DFT results

formula	space group	system	theory	remark	result	experiment
calcium niobium phosphide CaNbP₂	R-3m, #166	-	MS0	doubtful: it includes the strain energy of another functional's geometry	ΔEf -0.92 eV atom⁻¹	-
CdZn₃Te₂Se₂	Amm2, #38	-	MACE-MPA-0 (machine-learned potential)	-	θD from elastic constants 209.5 K	-
magnesium mercury oxide MgHgO₂	R-3m, #166	+1% [1-100] uniaxial strain	HSE06	-	atomic volume 13.6 Å3/atom	-
SeOF₂	P2₁/m, #11	-	HSE06+D3	-	atomic volume 17.1 Å3/atom	SeOF2 (Pca21): volume 16.44 Å³/atom (diffraction)
InGaAlBP4	I-4	-	PET-OMAD-S (machine-learned potential)	-	ΔEf -0.28 eV atom⁻¹	-
In2GaAlP3Sb	Cm	-	HISS	-	electron effective mass m* 0.18 m₀	-
Pb₄Cd₂Se₅Te	P-3m1, #164	-	HSE06	-	computed minimum direct band gap 0.927 eV	-
Heusler VRu₂Ga	-	-	LDA	-	lowest q = 0 optical phonon frequency ν_opt (minus sign if imaginary) 177.8 cm⁻¹	-